DFT results

formula, symmetry, case, theory, remark, result, experiment
Ti2Mo2C3Si, #194, -0.8% biaxial strain in the (0001) plane, SevenNet-0 (machine-learned potential), -, "energy relative to the unstrained cell 1.066 meV/atom; mean in-plane stress, positive in tension -1.811 GPa", -
WTiO4, #65, +0.8% uniaxial strain along [010], CHGNet 0.3.0 (machine-learned potential), doubtful: it relaxed to a cell whose proportions differ from the given one's by over 8%, volume 12 Å³/atom, -
ScBi, Fm-3m, on the lattice of ScSb, DFT-PBE, -, density of states within about 0.2 eV of the Fermi level 0.191 states/eV per atom; mean Fermi velocity 7.006 10⁵ m/s, -
Zn2SSe, #156, +3% uniaxial strain along [11-20], Stillinger-Weber (force field), -, volume 22 Å³/atom, -
tetragonal dimagnesium titanate, -, -, AM05, -, volume 11 Å³/atom, -
Y3In2Al2GaN8, #8, "+2.4% uniaxial strain along [100], other dimensions held", PBE0+D3(BJ), -, theoretical band gap 2.9 eV, -
TiNb3Ru8Al4, #166, -1.2% biaxial strain in the (0001) plane, MS2, -, "density of states within about 0.4 eV of the Fermi level 0.262 states/eV per atom; energy relative to the unstrained cell 6.021 meV/atom; mean in-plane stress, positive in tension -5.561 GPa", -
K2MgO2, #71, -, SCAN, -, volume 18 Å³/atom, -
MgSn2CdS4, #65, -, DFT-PBE, -, volume 22 Å³/atom, -
Pd2SeTe, -, 2D form, hybrid DFT (HSE06), -, theoretical band gap 0.0 eV, -
ZnS, P63mc, -, DFT-PBE, -, lattice constant a 3.846 Å; lattice constant c 43.99 Å; density 4.019 g/cm³; mean distance to the nearest neighbour 2.356 Å; shortest distance from S to its first shell of neighbours 2.355 Å; longest distance from S to its first shell of neighbours 2.360 Å, "ZnS (phase not stated): density = 4100 kg/m³, or 4.1 g/cm³ (Ag-activated scintillator)"
Ag4PdAuSn2, #6, -, SevenNet-l3i5 (machine-learned potential), -, shear modulus (Hill average) 12.47 GPa; Young's modulus (Hill average) 35.83 GPa; Poisson's ratio (Hill average) 0.436; longitudinal speed of sound in a polycrystal 3.205 km/s; transverse speed of sound in a polycrystal 1.080 km/s; elastic Debye temperature 137.4 K, -
Cu2InAlO4, P-3m1, -, MACE-MPA-0 (machine-learned potential), without LO-TO splitting, top optical phonon 711 cm-1, -
AlScO3, #221, -, DFT-PBE, -, mean electron mass 0.63 m_e, -
monoclinic hafnium(IV) oxide, #14, -, DFT-PBE, -, volume 12 Å³/atom, volume = 11.53 Å³/atom (diffraction)
akimotoite (magnesium metasilicate), #148, -, PBE+rVV10L, -, theoretical smallest direct gap 5.764 eV, "MgSiO3 (enstatite, Pbca): band gap = 8.8 eV (300 K, normal-incidence specular reflectance)"
InGaZnO4 (indium gallium zinc oxide), #160, +1.2% biaxial strain in the (0001) plane, DFT-PBE, -, "energy relative to the unstrained cell 2.438 meV/atom; mean in-plane stress, positive in tension 2.572 GPa", -
KY2AgO4, C2/m, -1.6% biaxial strain in the (010) plane, PET-MAD-S 1.6 (machine-learned potential), -, volume 15 Å³/atom, -
MnS (manganous sulfide), #194, -, CHGNet 0.3.0 (machine-learned potential), not the ground state; without LO-TO splitting, top optical phonon 179 cm-1, "MnS (rock salt, Fm-3m): highest zone-centre phonon = 185 cm⁻¹ (infrared reflectance)"
NiPt, #3, -1.6% uniaxial strain along [001], DFT-PBE, -, net moment 0.5 μB/atom, "unstrained Ni0.5Pt0.5 (alloy, Fm-3m): saturation moment per atom = 0.22 μB (average moment per atom)"
Bi4TeSe3, #166, -, DFT-PBEsol, -, energy of formation -0.2 eV/atom, -
W2Mo2Se7Te, #6, -1% biaxial strain in the (001) plane, PET-OMAD-S+D3(BJ) (machine-learned potential), -, volume 19 Å³/atom, -
TaNbN2, #156, -, DFT-PBE, -, lattice constant a 3.169 Å; lattice constant c 12.13 Å; density 9.506 g/cm³; mean distance to the nearest neighbour 1.982 Å, -
MgZn3O4, #160, +2% uniaxial strain along [1-100], DFT-PBEsol, -, volume 12 Å³/atom, -
MgSiN2, R3m, -, HSE06@PBE, -, theoretical band gap 2.8 eV, MgSiN2 (Pna21): band gap = 5.6 eV (X-ray emission and absorption)
CuSe (cupric selenide), #225, -, DFT (LDA), -, density of states within about 0.2 eV of the Fermi level 0.501 states/eV per atom; mean Fermi velocity 8.490 10⁵ m/s, -
CuMg, Pm-3m, +1.5% shear strain between [001] and [110], r2SCAN+D3(BJ), -, density of states within about 0.2 eV of the Fermi level 0.273 states/eV per atom; mean Fermi velocity 12.09 10⁵ m/s; energy relative to the unstrained cell 0.710 meV/atom; shear stress 0.981 GPa, -
Ca3MnO4, #123, -, r2SCAN+rVV10, not the ground state, energy of formation -2.9 eV/atom, -
ZnSiCS, #156, -, DFT-PBEsol, -, lowest optical phonon at the zone centre (negative if imaginary) 119.4 cm⁻¹; mean electronic relative permittivity 7.817; long-wavelength refractive index (mean over directions) 2.796; birefringence (extraordinary less ordinary index) 0.268, -
AgSnN, #186, on the lattice of NaSnN, DFT-PBEsol, doubtful, density of states within about 0.2 eV of the Fermi level 0.046 states/eV per atom, -
BaCu2S2, I4/mmm, -1% uniaxial strain along [100], DFT-PBEsol, -, lattice constant c 12.46 Å; density 5.997 g/cm³; mean distance to the nearest neighbour 2.528 Å; shortest distance from S to its first shell of neighbours 2.358 Å; longest distance from S to its first shell of neighbours 2.367 Å; mean transverse strain 0.237 %, "BaCu2S2 (I4/mmm): a = 3.907, c = 12.648 Å (film, grazing-incidence X-ray diffraction)"
YIn3N4, #65, +0.75% biaxial strain in the (100) plane, MACE-MPA-0 (machine-learned potential), -, volume 14 Å³/atom, -